Compound; Symmetry; System; Theory; Result; measured
TeMoO₆; P4/mmm; at a pressure of 6 GPa; DFT (PBEsol); "length of lattice vector a 3.760 Å; cell length c 7.512 Å; ρ 4.997 g/cm³; nearest-neighbor distance averaged over all atoms 1.874 Å; shortest Mo nearest-neighbour distance 1.864 Å; longest center-to-vertex distance in the Mo coordination polyhedron 1.880 Å"; -
K2NiF4-type La₂NiO₄; -; at a pressure of 2 GPa; DFT (PBE); "length of lattice vector a 3.965 Å; cell length c 12.71 Å; ρ 6.657 g/cm³; nearest-neighbor distance averaged over all atoms 2.200 Å; ⟨d⟩ from the Ni site to its 4 NNs 1.983 Å"; "La2NiO4 (Fmmm) at ambient pressure: density 7.02 g/cm³ (powder, 298 K, from literature cell parameters, X-ray density); La2NiO4 (I4/mmm) at ambient pressure: a = 3.876, c = 12.683 Å (diffraction)"
Mn₂Co₄GeSb; R3̄m; -; DFT (LDA); "length of lattice vector a 4.052 Å; cell length c 19.90 Å; ρ 9.507 g/cm³; nearest-neighbor distance averaged over all atoms 2.415 Å"; -
NbAl; Cmmm; -; DFT (r2SCAN); "length of lattice vector a 3.732 Å; b lattice parameter 4.225 Å; cell length c 4.224 Å; ρ 5.979 g/cm³; nearest-neighbor distance averaged over all atoms 2.818 Å"; -
TiNbVN₃; Imm2; -; DFT (PBE); "length of lattice vector a 3.005 Å; b lattice parameter 4.287 Å; cell length c 9.110 Å; ρ 6.614 g/cm³; nearest-neighbor distance averaged over all atoms 2.101 Å"; -
ferroelectric orthorhombic HfO₂; -; -; DFT (PBEsol); "length of lattice vector a 5.231 Å; b lattice parameter 5.026 Å; cell length c 5.046 Å; ρ 10.54 g/cm³; nearest-neighbor distance averaged over all atoms 2.068 Å"; HfO2 (phase not stated): density 10.2 g/cm³
In₂Ga₃As₅; R3m; (0001) biaxial strain, ε = +1%; DFT (PBE); "length of lattice vector a 4.235 Å; cell length c 51.19 Å; ρ 5.096 g/cm³; nearest-neighbor distance averaged over all atoms 2.542 Å; shortest In nearest-neighbour distance 2.630 Å; longest center-to-vertex distance in the In coordination polyhedron 2.676 Å"; -
W₃MoS₈; P6̄m2; (0001) biaxial strain, ε = -0.75%; PBE+D3(BJ); "length of lattice vector a 3.129 Å; cell length c 24.32 Å; ρ 7.278 g/cm³; nearest-neighbor distance averaged over all atoms 2.401 Å; shortest S nearest-neighbour distance 2.395 Å; longest center-to-vertex distance in the S coordination polyhedron 2.403 Å"; -
WMo₃S₄Se₄; P3m1; uniaxially strained by -3% along [112̄0]; PBE+D3(BJ); "length of lattice vector a 3.202 Å; cell length c 24.96 Å; ρ 6.990 g/cm³; nearest-neighbor distance averaged over all atoms 2.441 Å; shortest Mo nearest-neighbour distance 2.388 Å; longest center-to-vertex distance in the Mo coordination polyhedron 2.532 Å"; -
ZrTaCN; P3m1; -1.5% biaxial strain in the (0001) plane; DFT (PBE); "length of lattice vector a 3.095 Å; cell length c 5.517 Å; ρ 10.82 g/cm³; nearest-neighbor distance averaged over all atoms 2.228 Å; shortest Zr nearest-neighbour distance 2.272 Å; longest center-to-vertex distance in the Zr coordination polyhedron 2.317 Å"; -
GeSi₂N₄; Cc; (001) biaxial strain, ε = -0.75%; DFT (PBEsol); "length of lattice vector a 6.489 Å; b lattice parameter 9.262 Å; cell length c 5.689 Å; ρ 4.365 g/cm³; nearest-neighbor distance averaged over all atoms 1.748 Å; shortest Ge nearest-neighbour distance 1.815 Å"; -
Li2CdSiS4; I-4; -1% uniaxial strain along [001]; DFT (PBE); "length of lattice vector a 5.674 Å; cell length c 10.55 Å; ρ 2.764 g/cm³; nearest-neighbor distance averaged over all atoms 2.280 Å; shortest S nearest-neighbour distance 2.149 Å; longest center-to-vertex distance in the S coordination polyhedron 2.549 Å"; unstrained Li2CdSiS4 (orthorhombic, Pmn21): density 2.88 g/cm³ (X-ray density)